{"formula": "CuGeO2", "sg": "P4/nmm", "xc": "PW91", "remark": "doubtful: it includes the strain energy of another functional's geometry", "formation energy from the elements [eV atom⁻¹]": -0.83}
{"formula": "2H-copper indium oxide", "xc": "r²SCAN", "formation energy from the elements [eV atom⁻¹]": -1.33}
{"formula": "MoZr2HfN4", "sg": "Pmm2", "xc": "r²SCAN", "formation energy from the elements [eV atom⁻¹]": -1.57}
{"formula": "AlCu2Ag", "sg": "Cmmm", "xc": "PBE", "formation energy from the elements [eV atom⁻¹]": -0.07}
{"formula": "VAuO2", "sg": "Ama2", "xc": "PBE+U", "formation energy from the elements [eV atom⁻¹]": -1.70}
{"formula": "Hf2ZrC3", "sg": "P-3m1", "xc": "SevenNet-0 (machine-learned potential)", "formation energy from the elements [eV atom⁻¹]": -0.96}
{"formula": "AgFe3", "sg": "Pm-3m", "xc": "PBEsol", "formation energy from the elements [eV atom⁻¹]": 0.36}
{"formula": "potassium tetrafluoroargentate(II)", "sg": "Cmmm", "xc": "SevenNet-0 (machine-learned potential)", "formation energy from the elements [eV atom⁻¹]": -2.01}
{"formula": "TaPb2CeO6", "sg": "R3", "xc": "MS2", "remark": "doubtful: it includes the strain energy of another functional's geometry", "formation energy from the elements [eV atom⁻¹]": -2.36}
{"formula": "SnSiO3", "sg": "Pm-3m", "xc": "MACE-MPA-0 (machine-learned potential)", "formation energy from the elements [eV atom⁻¹]": -1.82}
{"formula": "MoHfN2", "sg": "P-3m1", "xc": "PBE", "formation energy from the elements [eV atom⁻¹]": -0.85}
{"formula": "cadmium dichloride", "sg": "R-3m", "xc": "SCAN", "remark": "doubtful: it includes the strain energy of another functional's geometry", "formation energy from the elements [eV atom⁻¹]": -1.36, "measured": "formation enthalpy = -389 kJ/mol (298 K)"}
{"formula": "In2O3", "sg": "R-3", "xc": "RPBE+D3", "formation energy from the elements [eV atom⁻¹]": -1.45, "measured": "In2O3 (bixbyite, Ia-3): formation enthalpy = -926 kJ/mol"}
{"formula": "Pt2Mn3Fe5", "sg": "R-3m", "xc": "PET-OMat-S (machine-learned potential)", "formation energy from the elements [eV atom⁻¹]": 0.06}
{"formula": "ordered In0.5Ga0.5AlSe3", "sg": "Cm", "xc": "PBE", "remark": "doubtful: it includes the strain energy of another functional's geometry", "formation energy from the elements [eV atom⁻¹]": -0.62}
{"formula": "Rb4Sb3Br3", "sg": "Cm", "xc": "PBE", "formation energy from the elements [eV atom⁻¹]": -1.09}
{"formula": "Ir2NiCuAl4", "sg": "Cmmm", "xc": "PBE", "remark": "doubtful: it includes the strain energy of another functional's geometry", "formation energy from the elements [eV atom⁻¹]": -0.66}
{"formula": "SnSrNCl", "sg": "R3m", "xc": "PET-MAD-S 1.6 (machine-learned potential)", "formation energy from the elements [eV atom⁻¹]": -1.06}
{"formula": "MgLa3", "sg": "Pm-3m", "xc": "r2SCAN+D3(BJ)", "formation energy from the elements [eV atom⁻¹]": -0.04}
{"formula": "TlNi2S2", "sg": "I4/mmm", "xc": "LDA", "formation energy from the elements [eV atom⁻¹]": -0.48}
{"formula": "BiScO3", "sg": "Pm-3m", "xc": "PBEsol", "formation energy from the elements [eV atom⁻¹]": -2.12}
{"formula": "Bi2O2Se", "sg": "R3m", "xc": "PW91", "remark": "doubtful: it includes the strain energy of another functional's geometry", "formation energy from the elements [eV atom⁻¹]": -0.73, "measured": "Bi2O2Se (I4/mmm): formation enthalpy = -437.7 kJ/mol, or -0.9072 eV/atom (298 K, temperature dependence of measured decomposition pressure)"}
{"formula": "MoReS3Se", "sg": "P3m1", "xc": "r2SCAN+rVV10", "remark": "doubtful: it includes the strain energy of another functional's geometry", "formation energy from the elements [eV atom⁻¹]": -0.65}
{"formula": "Zn5CaO6", "sg": "R3", "xc": "PBE+D3(BJ)", "remark": "doubtful: it includes the strain energy of another functional's geometry", "formation energy from the elements [eV atom⁻¹]": -1.67}